First-principles data

Task: estimate the r2SCAN0 result for the trigonal yttrium aluminum indium nitride YAlInN<sub>3</sub>(11-20) surface (P3m1) (9.7 Å film).
Answer: electron affinity χ 2.40 eV

When SiO2 (amorphous) is measured, the ionisation energy is 9.4 eV.
Task: estimate the PBEsol+D3(BJ) result for the (0001) surface of α-quartz SiO2 (P3121) (5.5 Å film).
Answer: E<sub>vac</sub> − E<sub>VBM</sub> 8.34 eV

Q: What does r2SCAN+rVV10 give for the (11-20) facet of hexagonal RuPt intermetallic (P-6m2) (9.6 Å film)?
A: The D(E) averaged from about 0.2 eV below to about 0.2 eV above E<sub>F</sub> is 1.436 states/eV per atom.

Q: What does PBE give for the (11-20) surface of GeSi3 (R3m) (11.6 Å film, hydrogen-capped)?
A: The electron affinity χ is 3.53 eV.

Task: estimate the MACE-MPA-0 (machine-learned potential) result for orthorhombic Hf<sub>2</sub>CN (Pmmn).
Answer: volume 12.0 Å^3/atom

Task: estimate the MACE-MPA-0 (machine-learned potential) result for the cubic sodium silver oxide NaAgO(1 1 0) surface (F-43m) (7.9 Å film).
Answer: surface energy per unit area 0.20 J m⁻²

Task: estimate the r2SCAN result for the Vac<sub>O</sub><sup>×</sup> defect (2-fold site) in monoclinic magnesium vanadium oxide MgV<sub>2</sub>O<sub>6</sub> (C2/m) (27-atom cell) (remark: doubtful: the result may have an error that comes from the set-up or the analysis).
Answer: average outward displacement of the defect's nearest neighbors 0.370 Å

Task: estimate the r2SCAN result for the Al<sub>Si</sub> defect (next to 2 Ge, 3 Mo, 3 Si and 2 W) in monoclinic MoW<sub>2</sub>Ge<sub>2</sub>Si<sub>4</sub> (Cm) (1 in 12) (remark: doubtful: it includes the strain energy of another functional's geometry).
Answer: substitution energy -0.04 eV

Q: What does SevenNet-0 (machine-learned potential) give for the (11-20) surface of In2NAs (R3m) (3.9 Å film)?
A: The surface energy per unit area is 0.27 J m⁻².

Q: What does LAK give for tetragonal Si<sub>2</sub>GeN<sub>4</sub> (I-42d)?
A: The calculated E<sub>g</sub> is 4.05 eV.

Q: What does PBEsol give for a neutral Ti vacancy in Ti2AlN (P63/mmc) (32-atom cell)?
A: The average outward displacement of the defect's nearest neighbors is 0.066 Å and the maximum host-atom displacement is 0.076 Å.

Task: estimate the PW91 result for ZrN (P63/mmc) (remark: doubtful).
Answer: mean Fermi speed 4.788 10⁵ m/s

Task: estimate the PBEsol result for a (11-20)-oriented film of cadmium tin antimonide CdSnSb<sub>2</sub> (about 7 Å thick (on the ordered crystal's own axes)).
Answer: calculated E<sub>g</sub> 0.00 eV

Task: estimate the PBE result for monoclinic MoW<sub>3</sub>S<sub>5</sub>TeSe<sub>2</sub> (Pm) (remark: doubtful).
Answer: m<sub>e</sub>* 0.71 m_0

Task: estimate the PET-OMat-S+D3(BJ) (machine-learned potential) result for monoclinic Mo<sub>2</sub>SeS<sub>3</sub> (Cm).
Answer: volume 18.0 Å^3/atom

Task: estimate the LDA result for trigonal cadmium magnesium zinc telluride Cd<sub>3</sub>MgZn<sub>2</sub>Te<sub>6</sub> (P31m).
Answer: elastic Debye temperature θ<sub>D</sub> 184.2 K

Q: What does r2SCAN give for Na2CoSnO4 (C2/m)?
A: The calculated E<sub>g</sub> is 1.14 eV.

Task: estimate the PBE result for orthorhombic barium tantalum titanium oxide Ba<sub>3</sub>TaTi<sub>2</sub>O<sub>9</sub> (Cmmm).
Answer: D(E) averaged from about 0.4 eV below to about 0.4 eV above E<sub>F</sub> 0.190 states/eV per atom

Task: estimate the revPBE+D3 result for the trigonal magnesium cadmium sulfide MgCdS<sub>2</sub>(11-20) surface (P3m1) (4.1 Å film).
Answer: electron affinity χ 3.35 eV

Task: estimate the MACE-MPA-0 (machine-learned potential) result for monoclinic cadmium magnesium zinc oxide CdMgZnO<sub>3</sub> (Cm).
Answer: volume 13.7 Å^3/atom

As measured, undoped ZnAl2Se4 (I-4) has a band gap of 3.68 eV (single crystal, 10 K, direct, from A exciton series limit, E||c, excitonic reflection spectra).
Q: What does r2SCAN+D4 give for the V<sub>Zn</sub><sup>×</sup> defect in tetragonal zinc aluminum selenide ZnAl<sub>2</sub>Se<sub>4</sub> (I-4) (35-atom cell)?
A: The calculated largest eigenvalue gap in the neighborhood of the Fermi level is 2.512 eV and the calculated energy gap between occupied and unoccupied states is 0.000 eV.

Task: estimate the HSE06 result for the monoclinic GaCuSSe(0 1 0) surface (Cc) (11.5 Å film).
Answer: E<sub>vac</sub> − E<sub>VBM</sub> 5.96 eV

In experiments on Lu2O3 (Mn2O3 type, Ia-3), the bulk modulus is 139.74 GPa (polycrystal, 293 K, adiabatic, 96% dense, resonance).
Q: What does MACE-MPA-0+D3(BJ) (machine-learned potential) give for Lu2O3 (R-3c)?
A: The bulk elastic modulus is 165 GPa.

Measurements on AlAs (F-43m) find a volume of 22.67 Å³/atom (diffraction).
Q: What does PBE give for cubic AlAs?
A: The volume is 23.5 Å^3/atom.